DFT results

| formula | symmetry | case | theory | remark | result | observed |
|---|---|---|---|---|---|---|
| MgPd14Sb | P4/mmm, No. 123 | - | r2SCAN | - | a-axis length 5.598 angstrom; length of lattice vector c 7.790 angstrom | - |
| CuCdAlTe3 | Cm, No. 8 | (010) surface plane, 6.5 Å thin film | r2SCAN | - | electron affinity χ 4.12 eV | - |
| Heusler TiPd2Al | - | (110) surface plane, 19.7 Å thin film | HISS | - | calculated energy gap 0.00 eV | - |
| Nb2Pt | I4/mcm | (101) surface, 6.0 Å film | r2SCAN | - | mean nearest-neighbour distance 2.608 angstrom; geometric slab thickness excluding atomic radii 4.308 angstrom; minimum interatomic distance 2.574 angstrom | - |
| ordered SiS1.5Se0.5 | Cm, No. 8 | - | r²SCAN+D4 | - | ε(0) 5.2 | - |
| Ca2SnO4 | Pbam, No. 55 | Gd_{Ca}, substitution level 1/8 | PBEsol | - | substitution energy E_sub 0.03 eV | - |
| BaRuIrAs2 | I-4m2 | (100) surface, 8.2 Å film | HISS | - | calculated energy gap 0.00 eV | - |
| BiInS3 | Pnma, No. 62 | (001) surface plane, 19.5 Å thin film | PBEsol | - | calculated energy gap 1.52 eV | BiInS3 (Pnma): band gap 1.3 eV (film, 500 nm, optical absorption) |
| AgCdGaSe3 | Cc, No. 9 | - | PET-OMat-S (machine-learned potential) | - | mean atomic volume 27.2 A^3/atom | - |
| PdBr3 | C2/m, No. 12 | atomically thin sheet, thickness 1 layer | optB88-vdW | doubtful | work function 5.96 eV | - |
| CoSe | - | Te_{Se} in a sheet, substitution level 1/18 | SOGGA | doubtful | work function 4.28 eV | - |
| Ta2W2Mo | R-3m | V substituting for W, 1 in 14 | HSE06 | - | DOS near E_F (about ±0.4 eV) 0.535 states/eV per atom | - |
| CaRu2C2 | I4/mmm | (100) surface, 5.7 Å film | r2SCAN | - | specific surface energy 1.52 J/m² | - |
| RhNiP | P31m, No. 157 | As_{P} (3-fold site), substitution level 1/9 | r2SCAN | - | DOS near E_F (about ±0.4 eV) 0.424 states/eV per atom | - |
| HgMg2S2Se | Cm, No. 8 | - | PET-OMAD-S (machine-learned potential) | - | mean atomic volume 24.5 A^3/atom | - |
| Li2Ba2BiSb | Imma | - | TM | doubtful: it includes the strain energy of another functional's geometry | E_f -0.94 eV per atom | - |
| HfTaNb | P3m1, No. 156 | (11-20) surface plane, 9.4 Å thin film | HSE06 | - | work function 4.64 eV | - |
| H2MnP2O7 | C2/c, No. 15 | Si_{P}, substitution level 1/8 | PBEsol | - | net spin magnetization integrated over the cell 19 μB; largest single-site spin moment (m_max) 4.122 μB | - |
| CaZr4Zn5 | P4/mmm, No. 123 | (101) surface plane, 13.2 Å thin film | PET-OMat-S (machine-learned potential) | - | specific surface energy 1.35 J/m² | - |
| ZrPd14Bi | P4/mmm | - | HSE06 | - | DOS near E_F (about ±0.4 eV) 0.603 states/eV per atom | - |
| Mg3Pd | P63/mmc, No. 194 | (11-20) surface plane, 4.6 Å thin film | r2SCAN | - | specific surface energy 0.82 J/m² | - |
| FeCoB | Ima2, No. 46 | - | PBEsol | - | DOS near E_F (about ±0.4 eV) 0.837 states/eV per atom; near-E_F spin polarization -33.10 %; largest single-site spin moment (m_max) 1.943 μB; formation energy referenced to the I4/mcm phases of Fe2B and Co2B -9.948 meV/atom | - |
| Ir6CoGa5 | Immm, No. 71 | (001) surface plane, 19.1 Å thin film | HSE06 | - | magnetization M 0.23 μB/atom | - |
| NbTe3 | Cmcm, No. 63 | atomically thin sheet, 2L | HSE06+D3(BJ) | - | calculated energy gap 0.00 eV | - |
| MgVO3 | Cmcm | Al substituting for V, 1 in 8 | PBEsol | doubtful: the cell's symmetry or starting geometry may have kept it from a lower structure | substitution energy E_sub -0.73 eV | - |
| AgAl | I4mm, No. 107 | neutral V_{Ag} (site 4 of 4), supercell size: 24 atoms, chemical potential limit: Al-rich | PBEsol | - | E_form 0.73 eV | - |
| Hf2ZrTiN4 | P4/mmm, No. 123 | B_{N} (next to 4 Hf and 2 Zr), substitution level 1/16 | r2SCAN | - | a-axis length 4.505 angstrom; length of lattice vector c 4.506 angstrom; mean dopant–neighbour distance over the 6 closest atoms 2.246 angstrom; per-atom volume change ΔV/V_0 1.371 % | - |
| K2WO3S | C2/m, No. 12 | neutral V_{W}, 28 atoms per supercell | PBEsol | - | calculated widest DOS gap near the Fermi level E_F 2.614 eV; calculated HOMO-LUMO gap 2.614 eV | - |
| La6NiSn2 | Fm-3m, No. 225 | - | PET-OMat-S (machine-learned potential) | - | modulus of rigidity (Hill average) 16.07 GPa; Hill Young's modulus E_H 41.95 GPa; c11 54.44 GPa; c12 26.74 GPa; c44 17.74 GPa; ν (Hill average) 0.306 | - |
| Sc2Co3Pt | R-3m, No. 166 | - | PBEsol | - | E_f -0.58 eV per atom | - |
| HgZn2Se3 | P3m1, No. 156 | Fe_{Zn} (site 4 of 4), substitution level 1/12 | PBEsol | doubtful: the moment doesn't fit the electron count, so bands are partly filled on this k-mesh | calculated HOMO-LUMO gap 0.000 eV | - |
| CoNi5 | P4/mmm, No. 123 | (101) surface plane, 11.9 Å thin film | CHGNet 0.3.0 (machine-learned potential) | - | specific surface energy 1.96 J/m² | - |